Computed values

MgO2Zn (#156), at 2.5 GPa / rigid-ion Morse (force field) / volume per atom: 11.7 Å³ per atom
zinc-blende InAs (F-43m), +1.5% biaxial strain in the (110) plane / SevenNet-l3i5 (machine-learned potential) / volume per atom: 30.2 Å³ per atom [measured: unstrained InAs (F-43m): volume 27.79 Å³/atom (diffraction)]